Simulation summary

At the DFT-PBE level, MgSiN2 (R3m, rhombohedral) (ε_biax = +1.5% in the (0001) plane) shows an average volume per atom of 11 A^3/atom.
According to DFT-r2SCAN, B2 PdCu (Pm-3m, cubic) has an average volume per atom of 13 A^3/atom. When it is measured, the volume is 13.34 Å³/atom (diffraction).
At the HSE06@PBE level, Sn2SiS4 (P21/c, monoclinic) (+1.5% uniaxial strain parallel to [010]) shows a calculated lowest direct band-gap energy E_dir of 2.627 eV. In the lab, unstrained Sn2SiS4 (monoclinic, P21/c) shows a band gap of 2.0 eV.
According to DFT-PBE, CsCdBr3 (P63/mmc) (+2% uniaxial strain along [11-20]) has a calculated band gap of 2.9 eV. In the lab, unstrained CsCdBr3 (P63/mmc) shows an optical gap of 4.1 eV (experimental value quoted from earlier work).
At the DFT (LDA) level, 4H-SiC (ε_biax = -1% in the (11-20) plane) shows a direction-averaged hole mass m_h (harmonic mean) of 0.654 m0, an E_strained − E_unstrained of 3.530 meV atom⁻¹ and a mean in-plane stress (negative in compression) of -5.611 GPa. As measured, unstrained SiC (4H, P63mc) has a hole mass of 1 m_e (density-of-states).
At the DFT-PBE level, Co2NiAl (I4/mmm, tetragonal) shows a net spin moment of 0.8 μB per atom.
According to EAM (force field), Fe4CoPtNi2 (P4/mmm, tetragonal) (remark: doubtful: it relaxed to a cell whose proportions differ from the given one's by over 8%) has a compression modulus of 187 GPa.
At the DFT-PBEsol level, Ru7Co (Amm2) (-0.5% uniaxial strain along [001]) shows a cell parameter a of 2.679 Å, a cell parameter along the b axis of 8.409 Å, a lattice parameter c of 9.173 Å, a ρ_calc of 12.32 g/cm^3, a ⟨d_NN⟩ of 2.583 Å and a shortest Ru nearest-neighbour distance of 2.573 Å.
At the WC level, Cu2ZnPbS4 (Pmn21, orthorhombic) (remark: doubtful: it includes the strain energy of another functional's geometry) shows a ΔE_f of -0.4 eV/atom.
According to AM05, 9R Li (R-3m) (+2% uniaxial strain along [0001], other dimensions held) has a DOS within ~0.2 eV of E_F of 0.495 states/eV per atom and an average v_F of 7.765 10⁵ m/s.
At the optB88-vdW level, CsRbSnI6 (F-43m) shows a ΔE_f of -1.4 eV/atom.
According to DFT-r2SCAN, Pb5V4SnO15 (Cm) has a maximum site-projected spin moment of 1.010 μ_B.
According to DFT-PBEsol, RbPbI2Br (Pmmm) (at 6 GPa) has a direction-averaged hole mass m_h (harmonic mean) of 0.210 m0.
At the DFT-PBE level, PtNi3Al4 (P4/mmm, tetragonal) (ε_biax = +1.6% in the (001) plane) shows a N(E_F) of 0.410 states/eV per atom and a mean in-plane stress (negative in compression) of 1.055 GPa.
At the DFT-r2SCAN level, TaPd5 (F-43m, cubic) shows a DOS within ~0.2 eV of E_F of 0.483 states/eV per atom.
According to DFT-PBE, SnTe2 (Fd-3m, cubic) has a DOS within ~0.4 eV of E_F of 0.618 states/eV per atom.